Calculated properties

crystal	space group	case	theory	remark	result	experimental value
Fe2Ni3	R-3m	-0.75% biaxial strain in the (0001) plane	PBEsol	-	N(E) within ~0.2 eV of E<sub>F</sub> 1.236 states/eV per atom; electron spin polarization in an energy window around E<sub>F</sub> -39.78 %; largest atomic spin magnetic moment 2.339 Bohr magnetons; E<sub>strain</sub> 1.884 meV/atom; direction-averaged in-plane stress σ<sub>ip</sub> (positive for tension) -2.932 GPa	-
Ni<sub>3</sub>PdSi<sub>4</sub>	Pm	(100) plane strained biaxially by +2.25%	PBE	-	N(E) within ~0.2 eV of E<sub>F</sub> 0.324 states/eV per atom; E<sub>strain</sub> 10.69 meV/atom; direction-averaged in-plane stress σ<sub>ip</sub> (positive for tension) 5.574 GPa	-
half-Heusler CoNbSb	F-43m	(001) in-plane biaxial strain of +2.4%, no out-of-plane cell relaxation	r2SCAN	doubtful: the average over energy may be far from the value at the Fermi level itself, and can even change the other way	N(E) within ~0.2 eV of E<sub>F</sub> 1.518 states/eV per atom	-
N<sub>2</sub>WZr	Pmma	-	LAK	-	N(E) within ~0.2 eV of E<sub>F</sub> 0.280 states/eV per atom	-
PbSc<sub>2</sub>Zn	P4/mmm	under uniaxial strain of +1.5% in the [100] direction	PBEsol	-	N(E) within ~0.2 eV of E<sub>F</sub> 0.655 states/eV per atom; average Fermi velocity 3.141 10⁵ m/s; E<sub>strain</sub> 0.300 meV/atom; applied uniaxial stress (σ > 0 for tension) 0.252 GPa	-
Nb2SnC MAX phase	P63/mmc	-	PBEsol	-	N(E) within ~0.2 eV of E<sub>F</sub> 0.437 states/eV per atom; modulus of rigidity (Hill average) 91.74 GPa; modulus of elasticity (Hill average) 234.7 GPa; elastic stiffness constant C<sub>11</sub> 282.5 GPa; elastic stiffness constant C<sub>12</sub> 103.2 GPa; elastic stiffness constant C<sub>13</sub> 136.4 GPa	Young's modulus 216 GPa
CoNiPdPt	Pm	(001) plane strained biaxially by -1%	PBE	-	N(E) within ~0.2 eV of E<sub>F</sub> 1.208 states/eV per atom; electron spin polarization in an energy window around E<sub>F</sub> -66.60 %; largest atomic spin magnetic moment 1.896 Bohr magnetons	-
TaPF	P3m1	+2% uniaxial strain along [1-100]	PBE+D3(BJ)	-	N(E) within ~0.2 eV of E<sub>F</sub> 0.666 states/eV per atom; average Fermi velocity 3.654 10⁵ m/s; E<sub>strain</sub> 2.799 meV/atom; applied uniaxial stress (σ > 0 for tension) 2.703 GPa	-
C<sub>2</sub>CrMo	R-3m	(0001) plane strained biaxially by +1%	PBE	-	N(E) within ~0.2 eV of E<sub>F</sub> 0.497 states/eV per atom; average Fermi velocity 3.802 10⁵ m/s; electron spin polarization in an energy window around E<sub>F</sub> 24.11 %; largest atomic spin magnetic moment 1.862 Bohr magnetons; E<sub>strain</sub> 2.880 meV/atom; direction-averaged in-plane stress σ<sub>ip</sub> (positive for tension) 4.836 GPa	-
ordered Hg<sub>0.5</sub>Mg<sub>0.5</sub>Se<sub>0.5</sub>Te<sub>0.5</sub>	P4/mmm	-	PBEsol	-	N(E) within ~0.2 eV of E<sub>F</sub> 0.273 states/eV per atom; average Fermi velocity 7.666 10⁵ m/s	-
NbO<sub>4</sub>Ti	P-4m2	pressure: 3 GPa	optB88-vdW	-	N(E) within ~0.2 eV of E<sub>F</sub> 0.715 states/eV per atom; electron spin polarization in an energy window around E<sub>F</sub> 84.13 %; largest atomic spin magnetic moment 0.479 Bohr magnetons	-
Co<sub>2</sub>FeSi	Fm-3m	-	r2SCAN	doubtful	N(E) within ~0.2 eV of E<sub>F</sub> 0.188 states/eV per atom; electron spin polarization in an energy window around E<sub>F</sub> 50.50 %	-
CoNi4Cu5	P-6m2	-2.25% biaxial strain in the (0001) plane	rev-vdW-DF2	doubtful	N(E) within ~0.2 eV of E<sub>F</sub> 1.098 states/eV per atom; E<sub>strain</sub> 15.11 meV/atom; direction-averaged in-plane stress σ<sub>ip</sub> (positive for tension) -10.23 GPa	-
TiS2	P-3m1	+1.2% biaxial strain in the (0001) plane	LDA	doubtful	N(E) within ~0.2 eV of E<sub>F</sub> 0.197 states/eV per atom	-
ordered Hf<sub>0.5</sub>Ti<sub>0.5</sub>Si	P2<sub>1</sub>/m	(001) plane strained biaxially by -1.2%	r2SCAN	-	N(E) within ~0.2 eV of E<sub>F</sub> 0.253 states/eV per atom; E<sub>strain</sub> 4.595 meV/atom; direction-averaged in-plane stress σ<sub>ip</sub> (positive for tension) -3.684 GPa	-
Al<sub>5</sub>In<sub>2</sub>	I4/mmm	-	AM05	-	N(E) within ~0.2 eV of E<sub>F</sub> 0.393 states/eV per atom	-
CTa	Fm-3m	with the lattice vectors of ZrC	SCAN	-	N(E) within ~0.2 eV of E<sub>F</sub> 0.359 states/eV per atom; average Fermi velocity 8.843 10⁵ m/s	-
ordered W<sub>0.5</sub>Mo<sub>0.5</sub>PBr	P-6m2	-	PBE+D3(BJ)	-	N(E) within ~0.2 eV of E<sub>F</sub> 0.798 states/eV per atom	-
HfO<sub>4</sub>W	P4/mmm	[001] axis strained by +1.5%, remaining dimensions unchanged	WC	-	N(E) within ~0.2 eV of E<sub>F</sub> 0.769 states/eV per atom	-
CoNiSi<sub>6</sub>Ti	P3m1	pressure: 7.5 GPa	revPBE	-	N(E) within ~0.2 eV of E<sub>F</sub> 0.247 states/eV per atom	-
N<sub>2</sub>TaZr	P-3m1	with the lattice vectors of ZrMoN<sub>2</sub>	PBEsol	-	N(E) within ~0.2 eV of E<sub>F</sub> 0.390 states/eV per atom; average Fermi velocity 5.175 10⁵ m/s	-
CoMo<sub>2</sub>NiSi<sub>2</sub>	R-3m	under uniaxial strain of +0.75% in the [11-20] direction	PBEsol	-	N(E) within ~0.2 eV of E<sub>F</sub> 0.666 states/eV per atom; E<sub>strain</sub> 0.295 meV/atom; applied uniaxial stress (σ > 0 for tension) 1.088 GPa	-
IInPSc	P4mm	pressure: 1.5 GPa	optB88-vdW	-	N(E) within ~0.2 eV of E<sub>F</sub> 0.096 states/eV per atom	-
Hf4ZrN5	R-3m	at 3 GPa	PBEsol	-	N(E) within ~0.2 eV of E<sub>F</sub> 0.298 states/eV per atom	-
Nb3Mo3PtAl	Pmm2	-	r2SCAN	-	N(E) within ~0.2 eV of E<sub>F</sub> 1.052 states/eV per atom	-
CGeSi<sub>2</sub>	Cm	-	rSCAN	doubtful: the k-mesh, or the interpolation on it, may be too coarse	N(E) within ~0.2 eV of E<sub>F</sub> 0.099 states/eV per atom	-
Al<sub>7</sub>Cu	C2/m	-	PBE	-	N(E) within ~0.2 eV of E<sub>F</sub> 0.375 states/eV per atom	-
Pd	-	pressure: 3 GPa	PBE	-	N(E) within ~0.2 eV of E<sub>F</sub> 2.226 states/eV per atom; average Fermi velocity 2.821 10⁵ m/s	-
Si4C3Ge	P3m1	-	rev-vdW-DF2	-	N(E) within ~0.2 eV of E<sub>F</sub> 0.206 states/eV per atom	-
Ru	-	-	PBE	-	N(E) within ~0.2 eV of E<sub>F</sub> 0.799 states/eV per atom	-
TaW<sub>3</sub>	Ama2	-	PBEsol	-	N(E) within ~0.2 eV of E<sub>F</sub> 0.622 states/eV per atom	-
ordered Bi<sub>2</sub>S<sub>1.5</sub>Te<sub>1.5</sub>	Immm	pressure: 2 GPa	LDA	-	N(E) within ~0.2 eV of E<sub>F</sub> 0.628 states/eV per atom	-